Computed values

## cubic GaSb
PW91 results
atomic volume: 30.0 Å^3/atom

## Pb2HfTiO6 in Fm-3m, No. 225, -2.25% biaxial strain in the (001) plane
PBEsol results
atomic volume: 12.6 Å^3/atom

## Al5BN6 in P3m1, No. 156, at 2.5 GPa
PBEsol results
atomic volume: 9.6 Å^3/atom

## BeCl2 in Fm-3m, No. 225
PET-OMAD-S+D3(BJ) (machine-learned potential) results
atomic volume: 16.7 Å^3/atom
measured: BeCl2 (Ibam): volume 22.58 Å³/atom (diffraction)

## BaTiS3 in P63/mmc
PBEsol results
atomic volume: 22.0 Å^3/atom
measured: volume 22.92 Å³/atom (diffraction)

## CaMg2Sb2 in P-3m1
MS2 results
atomic volume: 28.4 Å^3/atom
measured: volume 28.51 Å³/atom (diffraction)

## Gd3Ni2Ga5Ge4 in Immm, No. 71
PBE+U results
atomic volume: 18.6 Å^3/atom

## CaFeOS in Cmc21, No. 36, -0.5% biaxial strain in the (001) plane
PBE results
atomic volume: 16.8 Å^3/atom
measured: unstrained CaFeOS (P63mc): volume 17.29 Å³/atom (293 K, diffraction)

## HfTiN2 in P4/mmm, at 6 GPa
PBE results
atomic volume: 10.6 Å^3/atom

## InAl7N8 in Cm, No. 8, +1.6% uniaxial strain along [100]
PBEsol results
atomic volume: 11.1 Å^3/atom

## PtMn in P4/mmm, -0.5% biaxial strain in the (110) plane
PBEsol results
remark: not the ground state
atomic volume: 14.4 Å^3/atom
measured: unstrained PtMn (P4/mmm): volume 14.66 Å³/atom (diffraction)

## IrPt in R-3m, No. 166, +1.5% biaxial strain in the (10-10) plane
PBEsol results
atomic volume: 14.8 Å^3/atom